Calculated properties

When gamma-Si3N4 [Fd-3m] is calculated with DFT-PBE, the arithmetic mean of the Voigt and Reuss shear moduli is 248.6 GPa, the isotropic Young's modulus in the Voigt–Reuss–Hill (VRH) scheme is 581.5 GPa, the elastic modulus C11 is 513.9 GPa, the elastic modulus C12 is 182.9 GPa and the elastic modulus C44 is 326.6 GPa. Measurements on Si3N4 (Fd-3m) find a shear modulus of 148 GPa (γ, spinel, nanoindentation) and a Young's modulus of 583.8 GPa (cubic spinel (gamma), ceramic, Brillouin scattering).
We ran PBE+D3(BJ) on Cd₂PI [R3m] and found that its arithmetic mean of the Voigt and Reuss shear moduli is 6.85 GPa, its isotropic Young's modulus in the Voigt–Reuss–Hill (VRH) scheme is 19.08 GPa, its elastic modulus C11 is 67.03 GPa, its elastic modulus C12 is 35.17 GPa, its elastic modulus C13 is 11.35 GPa and its elastic modulus C33 is 38.70 GPa.
When Fe6PtNi [P4/mmm] is calculated with SevenNet-0 (machine-learned potential) (remark: doubtful: it relaxed to a cell whose proportions differ from the given one's by over 8%), the arithmetic mean of the Voigt and Reuss shear moduli is 44.98 GPa, the isotropic Young's modulus in the Voigt–Reuss–Hill (VRH) scheme is 127.7 GPa, the elastic modulus C11 is 372.0 GPa, the elastic modulus C12 is 162.2 GPa, the elastic modulus C13 is 254.5 GPa and the elastic modulus C33 is 291.5 GPa.
When Ir₂CoAl [P3m1] is calculated with PET-OMat-S (machine-learned potential), the arithmetic mean of the Voigt and Reuss shear moduli is 128.2 GPa, the isotropic Young's modulus in the Voigt–Reuss–Hill (VRH) scheme is 322.8 GPa, the elastic modulus C11 is 416.8 GPa, the elastic modulus C12 is 146.6 GPa, the elastic modulus C13 is 106.7 GPa and the elastic modulus C33 is 458.0 GPa.
We ran PET-OMAD-S (machine-learned potential) on BaSrHf₂O₆ [P4/mmm] (lattice fixed to that of BaSrTi₂O₆) and found that its arithmetic mean of the Voigt and Reuss shear moduli is 134.9 GPa, its isotropic Young's modulus in the Voigt–Reuss–Hill (VRH) scheme is 352.4 GPa, its elastic modulus C11 is 613.3 GPa, its elastic modulus C12 is 150.0 GPa, its elastic modulus C13 is 146.2 GPa and its elastic modulus C33 is 621.2 GPa.
We ran SevenNet-0 (machine-learned potential) on LiTaO₃ [Cmcm] and found that its arithmetic mean of the Voigt and Reuss shear moduli is 20.30 GPa, its isotropic Young's modulus in the Voigt–Reuss–Hill (VRH) scheme is 55.13 GPa and its relative energy vs. the R3c polymorph is 146.0 meV per atom. In experiments on LiTaO3 (R3c), the Young's modulus is 200 GPa (approximate value). In experiments on LiTaO3 (trigonal, R3c), the shear modulus is 92.02 GPa (298 K, Hill average of single-crystal elastic constants).
We ran EAM (force field) on TiCu2Al [P4/mmm] and found that its arithmetic mean of the Voigt and Reuss shear moduli is 29.50 GPa, its isotropic Young's modulus in the Voigt–Reuss–Hill (VRH) scheme is 78.97 GPa, its elastic modulus C11 is 130.1 GPa, its elastic modulus C12 is 40.41 GPa, its elastic modulus C13 is 77.34 GPa and its elastic modulus C33 is 85.31 GPa.
We ran DFT-r2SCAN on rutile GeO₂ [P4₂/mnm] (at 5 GPa) and found that its arithmetic mean of the Voigt and Reuss shear moduli is 153.2 GPa, its isotropic Young's modulus in the Voigt–Reuss–Hill (VRH) scheme is 388.3 GPa, its elastic modulus C11 is 356.4 GPa, its elastic modulus C12 is 223.2 GPa and its elastic modulus C13 is 196.6 GPa. When GeO2 (P42/mnm) at ambient pressure is measured, the C13 is 187.4 GPa (single crystal, ultrasonics). When GeO2 (rutile structure, P42/mnm) at ambient pressure is measured, the C11 is 337.2 GPa (298 K) and the C12 is 188.2 GPa (298 K). When GeO2 (tetragonal, P42/mnm) at ambient pressure is measured, the shear modulus is 150 GPa (isotropic average) and the Young's modulus is 378 GPa.
We ran MACE-MPA-0 (machine-learned potential) on Sr₂NbZrO₆ [P4/mmm] and found that its arithmetic mean of the Voigt and Reuss shear moduli is 76.87 GPa, its isotropic Young's modulus in the Voigt–Reuss–Hill (VRH) scheme is 198.4 GPa, its elastic modulus C11 is 254.7 GPa, its elastic modulus C12 is 137.1 GPa, its elastic modulus C13 is 81.04 GPa and its elastic modulus C33 is 314.0 GPa.
We ran PET-OMAD-S (machine-learned potential) on Cd₃Zn₃SSe₅ [P3m1] and found that its arithmetic mean of the Voigt and Reuss shear moduli is 19.80 GPa, its isotropic Young's modulus in the Voigt–Reuss–Hill (VRH) scheme is 53.25 GPa, its elastic modulus C11 is 82.04 GPa, its elastic modulus C12 is 44.94 GPa, its elastic modulus C13 is 39.00 GPa and its elastic modulus C33 is 105.9 GPa.
When SiGe [I-4m2] is calculated with PW91, the arithmetic mean of the Voigt and Reuss shear moduli is 53.98 GPa, the isotropic Young's modulus in the Voigt–Reuss–Hill (VRH) scheme is 130.4 GPa, the elastic modulus C11 is 154.1 GPa, the elastic modulus C12 is 22.89 GPa and the elastic modulus C13 is 46.94 GPa.
We ran MACE-MPA-0 (machine-learned potential) on LaSmCuO₄ [I4mm] and found that its arithmetic mean of the Voigt and Reuss shear moduli is 56.04 GPa, its isotropic Young's modulus in the Voigt–Reuss–Hill (VRH) scheme is 147.1 GPa, its elastic modulus C11 is 236.1 GPa, its elastic modulus C12 is 127.4 GPa, its elastic modulus C13 is 69.70 GPa and its elastic modulus C33 is 190.8 GPa.
We ran MACE-MPA-0+D3(BJ) (machine-learned potential) on Ba₂ZrSnO₆ [P4/mmm] and found that its arithmetic mean of the Voigt and Reuss shear moduli is 86.33 GPa, its isotropic Young's modulus in the Voigt–Reuss–Hill (VRH) scheme is 215.9 GPa, its elastic modulus C11 is 260.2 GPa, its elastic modulus C12 is 98.13 GPa, its elastic modulus C13 is 78.60 GPa and its elastic modulus C33 is 267.3 GPa.
When ZrSiC₂ [R3m] is calculated with PET-OMat-S (machine-learned potential), the arithmetic mean of the Voigt and Reuss shear moduli is 54.36 GPa, the isotropic Young's modulus in the Voigt–Reuss–Hill (VRH) scheme is 145.8 GPa, the elastic modulus C11 is 263.0 GPa, the elastic modulus C12 is 81.47 GPa, the elastic modulus C13 is 90.27 GPa and the elastic modulus C33 is 335.4 GPa.
When Ga₃AlN₃P [P3m1] is calculated with PET-MAD-S 1.6 (machine-learned potential), the arithmetic mean of the Voigt and Reuss shear moduli is 73.06 GPa, the isotropic Young's modulus in the Voigt–Reuss–Hill (VRH) scheme is 187.3 GPa, the elastic modulus C11 is 226.4 GPa, the elastic modulus C12 is 91.90 GPa, the elastic modulus C13 is 85.94 GPa and the elastic modulus C33 is 317.7 GPa.
We ran EAM (force field) on NiAl [P4/mmm] (lattice fixed to that of TiAl) and found that its arithmetic mean of the Voigt and Reuss shear moduli is 8.71 GPa, its isotropic Young's modulus in the Voigt–Reuss–Hill (VRH) scheme is 24.56 GPa, its elastic modulus C11 is 68.02 GPa, its elastic modulus C12 is 42.13 GPa, its elastic modulus C13 is 36.77 GPa and its elastic modulus C33 is 48.13 GPa. In experiments on unstrained NiAl (Pm-3m), the shear modulus is 71.5 GPa (polycrystal, 295 K). In experiments on unstrained NiAl (B2, Pm-3m), the Young's modulus is 188 GPa (polycrystal, 298 K, stoichiometric).